DFT results

Calculations on CaMgH4 in P21/m with DFT-LDA yield a formation energy from the elements of -0.6 eV atom⁻¹.
With DFT (PBE), we obtain for a neutral missing Li atom in LiCoF4 in P21/c, monoclinic (supercell size: 36 atoms) (remark: not the ground state) a largest atomic spin magnetic moment of 2.813 μB.
As measured, ZnS (F-43m) has a = 5.409 Å (zincblende, pure end member of linear composition fit) and a density of 4.09 g/cm³ (sphalerite). Calculations on zinc-blende ZnS in F-43m, cubic with r2SCAN meta-GGA yield a unit-cell parameter a of 5.387 angstrom, a mass per unit volume of 4.140 g cm⁻³, a nearest-neighbor distance averaged over all atoms of 2.333 angstrom and a shortest interatomic distance of 2.333 angstrom.
Calculations on a neutral missing Si atom (site 2 of 2) in 6R-calcium disilicide in R-3m, rhombohedral (Si-rich case, periodic cell with 24 atoms) with PET-MAD-S 1.6 (machine-learned potential) yield a formation energy of 2.5 eV.
With WC, we obtain for Hg substituting for Ga (site 2 of 2) in ordered Ga0.6Al0.4As in Cm, monoclinic (sublattice concentration 1/9) (remark: doubtful: it includes the strain energy of another functional's geometry) an energy of substitution of 1.3 eV.
Calculations on the (110) surface of Na4H3F in P4/mmm (7.2 Å film) with DFT (PBE) yield a conduction band minimum below the vacuum level of 0.8 eV.
With DFT (PBEsol), we obtain for ordered Sc0.8Al0.2N in Immm, orthorhombic (remark: without LO-TO splitting) a maximum zone-center phonon frequency (no LO-TO splitting) of 690 cm^-1.
Calculations on the (11-20) surface of MgZn3S2Se2 in P3m1 (8.0 Å film) with r2SCAN+D3(BJ)-ATM yield a calculated lowest direct band-gap energy E_dir of 2.842 eV.
Calculations on In4Ga4P2Sb3As3 in C2 with LAK (remark: doubtful: it includes the strain energy of another functional's geometry) yield an E_mix (ref. In2Ga2PAs3 and In2Ga2PSb3, both Pmm2) of 15.32 meV per atom.
Calculations on the (001) surface of TiCu2 in Cmcm (10.9 Å film) with r2SCAN meta-GGA yield a WF of 4.6 eV.
With r2SCAN meta-GGA, we obtain for the (100) surface of MnGaGe in P4/nmm (9.9 Å film) a net magnetization of 1.0 μB per atom.
With r2SCAN meta-GGA, we obtain for the (110) surface of MoRuSi in F-43m, cubic (4.1 Å thick film) a surface energy γ of 2.5 J/m2.
Calculations on a neutral Bi-on-Te antisite (6-fold site) in a sheet of GeBi2Te4 (under +1% of biaxial strain in its plane, 28-atom cell) with r2SCAN meta-GGA (remark: doubtful) yield a net spin magnetic moment per cell of 1 μB and a largest atomic spin magnetic moment of 0.139 μB.
Calculations on the (110) surface of NaCl-type tin antimonide (12.9 Å thick film) with DFT (PBE) yield a mean density of states in a window of roughly ±0.2 eV centred on EF of 0.423 states/eV per atom.
Calculations on the (11-20) surface of ordered Ge0.75Sn0.25 in P3m1, trigonal (6.2 Å thick hydrogen-passivated film) with WC yield an ionization energy of 4.9 eV.
Calculations on neutral antisite Ba on the Zr sublattice in Ba2ZrTiO6 in P4mm, tetragonal (supercell size: 40 atoms) with DFT-LDA (remark: doubtful: the moment doesn't fit the electron count, so bands are partly filled on this k-mesh) yield a net spin magnetic moment per cell of 0.613 μB and a largest atomic spin magnetic moment of 0.073 μB.
With DFT-LDA, we obtain for the (10-10) surface of TiNb2CN2 in P-3m1, trigonal (5.4 Å thick film) a WF of 4.0 eV.
With DFT-LDA, we obtain for neutral antisite As on the Cd sublattice in cadmium diarsenide in I4122, tetragonal (Cd-rich case, periodic cell with 24 atoms) (remark: doubtful: it includes the strain energy of another functional's geometry) a formation energy of 1.6 eV.
Measurements on TiN (Fm-3m) find a volume of 9.49 Å³/atom (diffraction). Calculations on rock-salt titanium(III) nitride in Fm-3m, cubic with r2SCAN meta-GGA yield a cell volume per atom of 9 Å³/atom.
Calculations on the (11-20) surface of K4ZnAs2 in R-3m, rhombohedral (5.7 Å thick film) with r2SCAN meta-GGA yield a calculated electronic band gap of 0.8 eV.
Calculations on the (10-10) surface of wurtzite InSb in P63mc (8.0 Å film) with MACE-MPA-0 (machine-learned potential) yield a surface energy γ of 0.4 J/m2.
With PET-OMAD-S (machine-learned potential), we obtain for the (11-20) surface of GaAlNAs in P3m1, trigonal (3.6 Å thick film) a surface energy γ of 0.2 J/m2.
With DFT (PBE), we obtain for Bi substituting for Se (site 4 of 4) in MnZn5Se6 in Pmm2, orthorhombic (sublattice concentration 1/12) a calculated energy gap between occupied and unoccupied states of 0.000 eV.
In experiments on bulk SnSe2 (CdI2 type, P-3m1), the smallest direct gap is 1.97 eV (single crystal, 77 K, allowed direct transitions, optical absorption edge). Calculations on a two-dimensional structure of 1T-stannic selenide (4-layer-thick film) with HSE03 yield a calculated lowest direct band-gap energy E_dir of 1.339 eV.